Calculated properties

half-Heusler MgNiSb in F-43m, Cd substituting for Mg, 1 in 8 by PBEsol+DMFT → largest long-lived d-shell local moment in the paramagnetic state 0.047 μB, max. d-shell μ_inst 0.907 μB
AgGaSe2O8 in C2/m by r2SCAN → unit-cell parameter a 8.145 Å, cell length b 5.418 Å, unit cell dimension c 7.252 Å, D_calc 4.815 g/cm^3, average nearest-neighbor distance 1.739 Å, ∠(a, c) of the conventional cell 92.48 deg
24R-silicon carbide by LDA → computed largest energy gap near the Fermi level 1.680 eV, computed HOMO-LUMO gap 1.680 eV [measured: band gap 2.73 eV (24-layer polytype, the lowest indirect exciton gap, at an unstated temperature)]
Mg4CdTe5 in Cm, neutral magnesium vacancy (V_Mg) (site 4 of 4), 30-atom cell, from the pure elements by MACE-MPA-0+D3(BJ) (machine-learned potential) → formation energy 2.90 eV
Zn6S2Se3Te in Cm, neutral antisite sulfur on the selenium sublattice (S_Se) (site 2 of 3), 36-atom cell by DD-PBE0 → computed largest energy gap near the Fermi level 2.102 eV, computed HOMO-LUMO gap 2.102 eV
Y2Cu2O2SeS in Imma by PBEsol → cell volume per atom 15.2 Å³/atom
CrSeI in Pmmn by HSEsol → magnetization M 1.00 Bohr magnetons per atom
Pm2O3 in P-3m1, neutral Pm interstitial, 30-atom cell, O-rich by MACE-MPA-0+D3(BJ) (machine-learned potential) → formation energy 12.93 eV
Sc3Pt2In in P4/mmm, (101) surface, 9.4 Å film by PET-OMat-S (machine-learned potential) → surface energy per unit area 1.34 J/m²
magnesium heptaboride in Imma, germanium at the boron position (Ge_B) (site 5 of 5), 1 in 56 by r2SCAN → substitution energy 4.06 eV
SrBi2Al2O7 in R32, germanium at the aluminum position (Ge_Al), 1 in 8 by PBEsol → substitution energy 4.29 eV
RbAgH2Br4 in I222, sulfur at the bromine position (S_Br), 1 in 16 by TM → total spin magnetic moment of the cell 1 μB, maximum local spin moment 0.179 μB
Ca4Mg in I4/m, (110) surface plane, 13.6 Å film by PBEsol → surface energy per unit area 0.55 J/m²
Al3N2As in P63mc, zinc at the aluminum position (Zn_Al) (next to 4 N), 1 in 24 by HSE06 → substitution energy 0.65 eV
CeRu4Sn6 in I-42m, (100) surface plane, 10.3 Å film by r2SCAN → surface energy per unit area 1.78 J/m²
Au2AgZn in R-3m, (11-20) surface, 7.2 Å film by PBEsol (remark: doubtful) → density of states within about 0.2 eV of the Fermi energy 0.347 states/eV per atom
VAlO3 in P21/m, (010) surface plane, 12.2 Å film by PET-OMat-S+D3(BJ) (machine-learned potential) (remark: not the ground state) → surface energy per unit area 1.82 J/m²
CeCuOTe in P4/nmm, (100) surface plane, 4.0 Å film by r2SCAN → VBM depth below vacuum 3.63 eV
PdGeSe4 in P2/m, 2D slab, 1 layer by HSE12s → VBM depth below vacuum 6.18 eV
Ir2IBr5 in P1 by r²SCAN+rVV10 → cell volume per atom 27.5 Å³/atom
CoGa2Al6 in P-62m, (10-10) surface plane, 5.9 Å film by HSE03 → computed energy gap 0.00 eV
Ge2Bi2STe4 in R3m, neutral tellurium vacancy (V_Te) (next to 3 Ge), 36-atom cell by HSE06 → computed largest energy gap near the Fermi level 0.630 eV, computed HOMO-LUMO gap 0.059 eV
TlCrBF6 in P1 by optB88-vdW → magnetization M 0.44 Bohr magnetons per atom
RhPdGa in I4mm, cadmium at the palladium position (Cd_Pd), 1 in 9 by r2SCAN → substitution energy 0.41 eV